compound	space group	case	theory	volume [Å³/atom]	expt.
B3 aluminum antimonide	-	+1.5% [111] uniaxial strain	optB88-vdW	30.4	unstrained AlSb (F-43m): volume 28.86 Å³/atom (diffraction)
wulfenite (PbMoO4)	I41/a	-	PET-OMAD-S (machine-learned potential)	14.7	volume 14.88 Å³/atom (diffraction)
LiN<sub>3</sub> (lithium azide)	R-3m	-	r2SCAN meta-GGA	10.8	-
K	Fm-3m	-	SevenNet-0 (machine-learned potential)	74.9	K (Im-3m): volume 75.62 Å³/atom (diffraction)
diamond (carbon)	-	(001) in-plane biaxial strain of -2%	DFT-LDA	5.3	unstrained C (Fd-3m): volume 5.67 Å³/atom (diffraction)
Ag (silver)	Fm-3m	-	vdW-DF-cx	16.9	volume 17.06 Å³/atom (diffraction)
Nb2TiC3	P-3m1	-	SevenNet-0 (machine-learned potential)	11.0	-
K2PdC2	P-3m1	-	DFT-LDA	21.9	-
antifluorite Na2S	Fm-3m	-	DFT (PBEsol)	22.9	volume 23.39 Å³/atom (diffraction)
YGaN<sub>2</sub>	P3m1	-	DFT (PBEsol)	14.6	-
rock-salt strontium telluride	-	(001) in-plane biaxial strain of +0.8%	DFT (PBEsol)	36.7	-
alpha-tantalum	-	-	r2SCAN meta-GGA	18.1	volume 18.01 Å³/atom (diffraction)
Mo<sub>2</sub>RuCu	P4mm	-	DFT (PBEsol)	14.0	-
AgCu<sub>2</sub>Sb	P-6m2	-	PET-OMat-S (machine-learned potential)	18.2	-
TaVC	P3m1	-	r2SCAN meta-GGA	12.4	-
half-Heusler hafnium nickel tin	-	-	revPBE	19.5	volume 18.76 Å³/atom (diffraction)
LiCu<sub>2</sub>Ge	Fm-3m	-	DFT-LDA	11.9	volume 12.78 Å³/atom (diffraction)
NiAl (nickel monoaluminide)	P-6m2	-	r2SCAN meta-GGA	12.2	NiAl (Pm-3m): volume 11.96 Å³/atom (diffraction)
face-centered tetragonal indium	-	-	r2SCAN meta-GGA	26.3	volume 26.14 Å³/atom (diffraction)
BaAu<sub>2</sub>	P6/mmm	-	optB88-vdW	28.4	volume 27.44 Å³/atom (diffraction)
TiRhAl<sub>2</sub>	P4/mmm	-	MACE-MPA-0 (machine-learned potential)	14.9	-
CsCl-type CaPd	Pm-3m	-	DFT-LDA	20.0	-
L10 TiGa	-	-	MACE-MPA-0 (machine-learned potential)	15.7	-
half-Heusler ScPdSb	-	-	PET-OMAD-S (machine-learned potential)	20.8	-